Simulation summary

Zr<sub>5</sub>Bi<sub>3</sub>As (P6<sub>3</sub>/mcm), neutral Zr vacancy (V<sub>Zr</sub>) (8-fold site), 36-atom cell by r2SCAN meta-GGA -> mean density of states in a window of roughly ±0.4 eV centred on E<sub>F</sub> 0.547 states/eV per atom
SnIn (C2/m) by GGA-PBEsol -> mean density of states in a window of roughly ±0.2 eV centred on E<sub>F</sub> 0.471 states/eV per atom, average Fermi velocity 12.97 10⁵ m/s
ZnSnO<sub>3</sub> (100) surface (C2/m), 19.0 Å film by GGA-PBE -> average nearest-neighbour interatomic distance 1.987 Å, slab thickness between the outermost nuclei 17.02 Å, shortest interatomic distance d<sub>min</sub> 1.927 Å
Sr<sub>2</sub>ZrTiO<sub>6</sub> (100) surface (I4/m), 8.4 Å film by GGA-PBE -> VBM depth below vacuum 5.71 eV
Y<sub>2</sub>Sc<sub>2</sub>Si<sub>3</sub> (11-20) surface (P-6m2), 4.7 Å film by GGA-PBEsol (remark: doubtful: the gap is so narrow that the bands may be crossed or inverted) -> computed VBM–CBM gap 0.07 eV
Ga<sub>2</sub>NP (P-4m2) by GGA-PBE -> a 3.568 Å, lattice parameter c 5.024 Å
Pt<sub>4</sub>GeSi (010) surface (C2/m), 4.0 Å film by GGA-PBE -> electron work function 5.23 eV
Sc<sub>3</sub>AlN<sub>4</sub> (010) surface (P2<sub>1</sub>/m), 4.6 Å film by GGA-PBEsol -> average nearest-neighbour interatomic distance 1.968 Å, slab thickness between the outermost nuclei 3.616 Å, shortest interatomic distance d<sub>min</sub> 1.835 Å
gamma′-Cu<sub>3</sub>Al by GGA-PBE -> mean density of states in a window of roughly ±0.2 eV centred on E<sub>F</sub> 0.322 states/eV per atom
rock-salt ZrN (Fm-3m), (001) surface, 15.9 Å film by r2SCAN meta-GGA (remark: doubtful: the k-mesh, or the interpolation on it, may be too coarse) -> electron work function 2.10 eV [measured: ZrN (Fm-3m): work function = 3.9 eV]
TiSnS<sub>4</sub> (P2/m), 2D slab, 1 layer by PBE+D3(BJ) -> cleavage energy E<sub>cl</sub> 0.40 J/m2
HfNi<sub>2</sub>Sb (10-10) surface (P6<sub>3</sub>/mmc), 10.8 Å film by GGA-PBEsol -> mean density of states in a window of roughly ±0.2 eV centred on E<sub>F</sub> 0.712 states/eV per atom
HfTiC<sub>2</sub> (R-3m) by AM05 -> mean density of states in a window of roughly ±0.4 eV centred on E<sub>F</sub> 0.162 states/eV per atom
stishovite (SiO2) (P42/mnm), neutral Si vacancy, 24-atom cell, Si-rich by GGA-PBE -> formation enthalpy 13.41 eV
ScHgGaO<sub>4</sub> (11-20) surface (R3m), 8.3 Å film by HSE06 hybrid DFT -> VBM depth below vacuum 7.04 eV
Ti<sub>2</sub>Zn<sub>3</sub>Rh<sub>3</sub> (Fmmm) by GGA-PBEsol -> mean density of states in a window of roughly ±0.4 eV centred on E<sub>F</sub> 0.561 states/eV per atom
MgZn2Si3N6 (P31m) by r²SCAN+D3(BJ)-ATM -> direction-averaged optical dielectric constant 4.880
Na<sub>6</sub>Cl<sub>5</sub>I (Cmmm), neutral Li interstitial (Li<sub>i</sub>), 24-atom cell, from the pure elements by GGA-PBE (remark: doubtful: it includes the strain energy of another functional's geometry) -> formation enthalpy 1.98 eV
PtCuAl<sub>3</sub> (P3m1) by GGA-PBE -> mean density of states in a window of roughly ±0.2 eV centred on E<sub>F</sub> 0.202 states/eV per atom, Voigt–Reuss–Hill shear modulus 70.43 GPa, Hill-averaged Young's modulus 177.7 GPa, elastic modulus C<sub>11</sub> 204.9 GPa, elastic modulus C<sub>12</sub> 83.43 GPa, elastic modulus C<sub>13</sub> 65.69 GPa
MgO (Fm-3m), (110) surface, 7.5 Å film by r²SCAN+D4 -> computed min. direct gap 2.539 eV [measured: bulk MgO (magnesia, Fm-3m): band gap = 7.8 eV]
beta-ZrNCl, 2D slab, 1 layer by PET-OMAD-S+D3(BJ) (machine-learned potential) -> cleavage energy E<sub>cl</sub> 0.45 J/m2
PbSi<sub>5</sub>Ge<sub>6</sub> (P3m1), Sb-on-Ge substitution (Sb<sub>Ge</sub>) (site 2 of 6), 1 in 18 by AM05 (remark: doubtful: it includes the strain energy of another functional's geometry) -> substitutional energy 0.85 eV
gamma-GaSe, 2D slab, 4 layers by HSE06@PBE -> computed min. direct gap 1.788 eV [measured: GaSe (R3m): band gap = 3.5 eV (film, doped, 1 layer, 77 K, Scanning tunnelling spectroscopy)]
cubic Na<sub>3</sub>Bi (110) surface, 13.4 Å film by r2SCAN meta-GGA -> surface energy γ 0.41 J/m2
CuPt-ordered In<sub>2</sub>PAs, Ge-on-In substitution (Ge<sub>In</sub>) (next to 3 As and 1 P), 1 in 14 by GGA-PBEsol -> substitutional energy 0.96 eV
Bi<sub>2</sub>Sb<sub>4</sub>Te<sub>5</sub>Se (P3m1) by PBE+D4 -> E<sub>form</sub> -0.16 eV/atom
Mg3ZnO4 (R-3m), N substituting for O (next to 6 Mg), 1 in 36 by GGA-PBE -> substitutional energy 5.87 eV
Sr<sub>2</sub>Ni<sub>2</sub>SiGe (Pmm2), Al-on-Ge substitution (Al<sub>Ge</sub>), 1 in 4 by GGA-PBEsol -> a 4.013 Å, unit-cell edge length b 4.626 Å, lattice parameter c 6.932 Å, average of the 3 shortest interatomic distances from the doping site 2.395 Å, volume change per atom 0.691 %
GeCSi<sub>4</sub> (110) surface (P-1), 13.8 Å film by GGA-PBEsol -> VBM depth below vacuum 4.86 eV
MgZnO<sub>2</sub> (10-10) surface (R-3m), 4.3 Å film by PBE+D3(BJ) -> computed min. direct gap 0.866 eV [measured: MgZnO2 (alloy, P63mc): band gap = 4.5 eV (film)]
TiSe (10-10) surface (P6<sub>3</sub>/mmc), 8.7 Å film by PET-OMat-S (machine-learned potential) -> surface energy γ 0.65 J/m2
HfTaB<sub>2</sub> (P4/mmm), N-on-B substitution (N<sub>B</sub>) (next to 4 Hf and 2 Ta), 1 in 16 by GGA-PBEsol -> mean density of states in a window of roughly ±0.4 eV centred on E<sub>F</sub> 0.305 states/eV per atom